First-principles data

* cubic Li$_3$SrAlTe$_4$ (P$\bar{4}$3m): LDA hole conductivity effective mass (directional harmonic mean) 0.722 m_e
* orthorhombic Mn$_3$Co (Cmmm): LDA (remark: doubtful) magnetic moment per atom 0.70 μB/atom
* CuAu-ordered GaP$_{0.5}$As$_{0.5}$, (001) plane strained biaxially by -3%: PBE+SOC (remark: without LO-TO splitting) top zone-centre optical mode 349 cm^-1
* Ca3PCl3 (Pm-3m): AM05 volume per atom 25.7 Å^3/atom [observed: volume 26.22 Å³/atom (diffraction)]
* monoclinic BiSb$_3$Se$_4$Te$_2$ (Pm), (001) plane strained biaxially by +0.8%: PBE+D3(BJ) volume per atom 28.6 Å^3/atom
* monoclinic ordered In$_{0.5}$Ga$_{0.5}$AlS$_3$ (Cm): HSE06@PBE calculated band gap E$_g$ 3.28 eV
* orthorhombic FePtNi$_2$ (Pmmm), (001) plane strained biaxially by -0.8%: PBEsol length of lattice vector a 2.579 Å, unit cell dimension b 3.489 Å, lattice constant c 5.261 Å, ρ 12.92 g/cm^3, average nearest-neighbor distance ⟨d$_{NN}$⟩ 2.493 Å, minimum first-shell distance around Ni 2.451 Å
* cubic LiMn$_2$Te$_4$ (Fd$\bar{3}$m), ferromagnetic order: PBE volume per atom 27.0 Å^3/atom
* delta′-NbN, uniaxial strain ∥ [0001]: +2.4%: PBEsol (remark: without LO-TO splitting) top zone-centre optical mode 636 cm^-1
* orthorhombic Hf$_3$SnO$_8$ (Pmm2): r2SCAN calculated lowest direct bandgap 3.213 eV
* CdGeI$_6$, two-dimensional structure: PBEsol ionisation energy 6.06 eV
* hexagonal ordered Co$_2$In$_{1.5}$Al$_{3.5}$ (P6$_3$/mmc): PBE volume per atom 15.3 Å^3/atom
* hexagonal PbVS$_3$ (P6$_3$/mmc): LDA magnetic moment per atom 0.08 μB/atom
* TiNbCo4 (F-43m): r2SCAN (remark: doubtful) largest on-site spin moment 1.512 Bohr magnetons
* Cd2HgS2Se (P3m1): PET-OMat-S (machine-learned potential) formation energy per atom -0.47 eV atom⁻¹
* monoclinic TaVO$_5$ (Pm): PBEsol calculated lowest direct bandgap 1.190 eV